InAlGa₂P₄ (No. 38), cell parameters taken from InAlGa₂As₄ by PET-OMAD-S (machine-learned potential) => lowest zone-center optical phonon frequency (negative if imaginary) 67.58 cm-1
MgCu₂Al₃ (No. 123) by r2SCAN => ρ 4.338 g/cm³, mean nearest-neighbour (NN) spacing 2.629 Å, unit cell dimension a 2.820 Å, c 11.18 Å, average distance from the Cu site to its 8 nearest neighbors 2.592 Å
NaHg2AlS4 (I-42m) by PBEsol => Debye temperature (elastic) 198.7 K
CaMgPd₂Si₂ (No. 164), cell parameters taken from CaMgPd₂Ga₂ by PBEsol => ρ_0 × λ (∥ c) 26.77 10⁻¹⁶ Ω m²
Zr2FeRh (Cmmm) by PBEsol+DMFT => largest long-lived d-shell local moment in the paramagnetic state 0.702 Bohr magnetons, largest unscreened (instantaneous) d-shell local moment 1.823 Bohr magnetons, quasiparticle mass enhancement factor m*/m_b 1.722
CaNi4AsP2 (P4/mmm) by MS-B86bl => D(E) averaged from about 0.2 eV below to about 0.2 eV above E_F 0.609 states/eV per atom
ZrNbN₂ (No. 174) by r2SCAN => ρ 7.174 g/cm³, mean nearest-neighbour (NN) spacing 2.137 Å, unit cell dimension a 5.343 Å, c 5.959 Å, mean first-shell distance ⟨R⟩ for the Nb site 2.160 Å
Ca₄NAsTe (No. 63) by r2SCAN+rVV10 => reciprocal of the direction-averaged inverse hole effective mass 0.331 m_0
Rb4SeTe (R-3m) by PBEsol => lowest zone-center optical phonon frequency (negative if imaginary) 35.62 cm-1, direction-averaged optical dielectric constant 3.479, orientationally averaged refractive index in the long-wavelength limit 1.865
AlSnTe3 (P-31m), +1% biaxial strain in the (0001) plane by r2SCAN+rVV10 => lowest zone-center optical phonon frequency (negative if imaginary) 33.14 cm-1
TiAlGe (No. 189) by r2SCAN => volume 15.8 Å^3/atom
MnP (Cmcm) by r2SCAN => D(E) averaged from about 0.2 eV below to about 0.2 eV above E_F 0.665 states/eV per atom, average v_F 2.063 10⁵ m/s
A15 Mo₃Ga (No. 223) by r2SCAN => volume 15.1 Å^3/atom; vs lab value: volume 15.05 Å³/atom (2 K, diffraction)
C54 TiSi₂ (No. 70), (001) in-plane biaxial strain of -3.6% by AM05 => computed band gap 0.00 eV; vs lab value: unstrained TiSi2 (face-centred orthorhombic, Fddd): band gap 0 eV (a metal, no gap)
CdHgZn₂Te₃Se (No. 8) by r2SCAN => m_e* 0.07 m_0
La₃Zn₂Ge (No. 65) by r2SCAN => volume 26.6 Å^3/atom
Rh₅CuAl₄ (No. 123) by r2SCAN => D(E) averaged from about 0.2 eV below to about 0.2 eV above E_F 0.277 states/eV per atom
AsTaO₄ (No. 88) by r2SCAN+D3(BJ) => direction-averaged optical dielectric constant 7.484, orientationally averaged refractive index in the long-wavelength limit 2.736, birefringence Δn (n_e − n_o) -0.316
C₃GeSi₁₀ (No. 160) by HSE06 (remark: doubtful: it includes the strain energy of another functional's geometry) => enthalpy of formation 0.39 eV atom⁻¹
HfTiB₄ (No. 191) by HSE06 => D(E) averaged from about 0.2 eV below to about 0.2 eV above E_F 0.095 states/eV per atom
1T-ZrTe2 (P-3m1), +3% uniaxial strain along [1-100] by r2SCAN+rVV10 => D(E) averaged from about 0.2 eV below to about 0.2 eV above E_F 0.199 states/eV per atom, average v_F 3.626 10⁵ m/s
KNaMg₂Bi₂ (No. 99) by PBEsol (remark: doubtful: the gap is so narrow that the bands may be inverted) => reciprocal of the direction-averaged inverse hole effective mass 0.073 m_0
Cs₂Al₂SeS₃ (No. 6) by PBEsol => transverse acoustic velocity v_T in polycrystalline form 1.354 km s⁻¹, Debye temperature (elastic) 139.4 K
MgNiSi (No. 129) by r2SCAN => K_0 99 GPa